{"formula": "AsBInP", "sg": "Pmn21, orthorhombic", "case": "(100)-oriented surface, 5.5 Å thick layer", "xc": "HSE06@PBE", "calculated electronic band gap [eV]": 0.88}
{"formula": "alpha-SnSe", "sg": "Pnma", "case": "sheet, 3 layers", "xc": "DFT (r2SCAN)", "conduction band minimum below the vacuum level [eV]": 3.52, "lab value": "SnSe (orthorhombic (GeS-type, Pnma)): electron affinity = 4.03 eV ((100) face, photoemission plus optical absorption)"}